Calculated properties

We ran HSEsol on Mo2Se8VZr (P-3m1) and found that its magnetic moment is 0.1 μB/atom.

When HfPRhSi (P4/nmm) is calculated with PET-OMAD-S (machine-learned potential), the volume is 15 Å³/atom.

When CdCr2S4 thiospinel (↑↓↑↓ spin stacking of (001) planes) is calculated with PBEsol+U (remark: doubtful: it includes the strain energy of another functional's geometry), the energy relative to the ferromagnetic start is 57.70 meV per Cr atom.

Measurements on unstrained Cu2MnS4Sn (I-42m) find a saturation moment per atom of 0.5875 μB (in a saturating field, 1.4 K, vibrating-sample magnetometry). When stannite-type Cu2MnS4Sn (-1.5% (100) biaxial strain) is calculated with DFT-PBE, the magnetic moment is 0.6 μB/atom.

We ran DFT-PBEsol on Cu3MgPdV3 (P4mm) (+1.2% (001) biaxial strain) and found that its energy relative to the unstrained cell is 1.356 meV/atom and its mean in-plane stress, positive in tension is 1.375 GPa.

When unstrained Mg3P2 (Ia-3) is measured, the band gap is 1.6 eV (approximate value). When Mg3P2 (P-3m1) ((0001) biaxial strain, ε_∥ = +1%, ε_⊥ = 0) is calculated with GW (G0W0 from LDA), the calculated band gap is 1.9 eV.

In experiments on V (Im-3m), the volume is 13.82 Å³/atom (diffraction). We ran DFT-PBEsol on V (Im-3m) and found that its volume is 13 Å³/atom.

We ran DFT-PBEsol on AlO3Sc (R3c) (+1.5% (0001) biaxial strain) (remark: without LO-TO splitting) and found that its highest zone-center phonon is 681 cm-1.

When marcasite-type As2Ru is calculated with DFT-PBE, the calculated smallest direct gap is 0.781 eV.

When H2KLiTe2 (Pm) ([001] axis strained uniaxially by +1.6%) is calculated with DFT-PBE, the calculated band gap is 2.3 eV.

When La2O9Si3 (P6_3/m) is calculated with MACE-MPA-0+D3(BJ) (machine-learned potential), the formation energy is -3.3 eV/atom.

When hexagonal H3LaO3 (at the lattice parameters of PrH3O3) is calculated with HSEsol, the calculated smallest direct gap is 5.374 eV.

We ran DFT-PBEsol on GeO6Si2 (C222) (+1.6% strain along [001], no Poisson relaxation) and found that its mean distance to the nearest neighbour is 1.646 Å.

When MoSeTe (P3m1) ((0001) biaxial strain, ε_∥ = +1.5%, ε_⊥ = 0) is calculated with PBE+D3(BJ), the mean distance to the nearest neighbour is 2.622 Å, the shortest distance from Mo to its first shell of neighbours is 2.553 Å and the longest distance from Mo to its first shell of neighbours is 2.716 Å.

When Pd2LiBi (Fm-3m) is calculated with PET-OMAD-S (machine-learned potential), the formation energy is -0.4 eV/atom.

Measurements on BN (F-43m) find a band gap of 6.36 eV (cubic). When zinc-blende BN is calculated with DFT (LDA), the calculated band gap is 4.4 eV.